- Hf5CN4 (I4/m): AM05 calculated band gap 0.00 eV
- antifluorite dimagnesium silicide: PBEsol (remark: doubtful: the gap is so narrow that the bands may be crossed or inverted) calculated band gap 0.11 eV [experiment: band gap = 0.77 eV (cubic)]
- LaLiTi2O6 (P4/mmm): PBE calculated band gap 1.99 eV
- matlockite (PbFCl): GW (G0W0@PBE) calculated band gap 4.78 eV [experiment: band gap = 5.2 eV (single crystal, reflection spectroscopy)]
- ScInAlN3 (P3m1), -0.75% (10-10) biaxial strain: LDA calculated band gap 1.57 eV
- CaTiO2S (P4/mmm): LDA calculated band gap 0.82 eV
- Hf3GeO8 (P4/mmm): PBEsol0 (remark: doubtful: the step to a band edge, which was taken from another method's bands, may not hold here) calculated band gap 1.86 eV
- cubic rubidium tin triiodide: PBEsol (remark: doubtful: the gap is so narrow that the bands may be crossed or inverted) calculated band gap 0.12 eV
- anatase-type zirconium oxide: PBE calculated band gap 3.92 eV [experiment: ZrO2 (phase not stated): band gap = 5.8 eV]
- NiCu4 (R-3m), +2.4% shear deformation between [1-100] and [0001]: PBEsol calculated band gap 0.00 eV [experiment: unstrained Cu0.8Ni0.2 (alloy): band gap = 0 eV (metallic, no gap)]
- InGa2Bi3 (P3m1), +0.8% (0001) biaxial strain: PBEsol+D3 calculated band gap 0.00 eV
- ZrTi7N4 (Amm2), -1% uniaxial strain along [001]: PBEsol calculated band gap 0.00 eV
- TaWCrAsP2 (Cm): SCAN calculated band gap 0.00 eV
- MnRhAg2 (Fm-3m), at 3 GPa: r²SCAN calculated band gap 0.00 eV
- MgSn3O4 (Pmm2), at 4.5 GPa: PBEsol+D3 (remark: doubtful: the gap is so narrow that the bands may be crossed or inverted) calculated band gap 0.02 eV
- ordered Si0.25Ge0.75 (P3m1): PBEsol0 calculated band gap 1.57 eV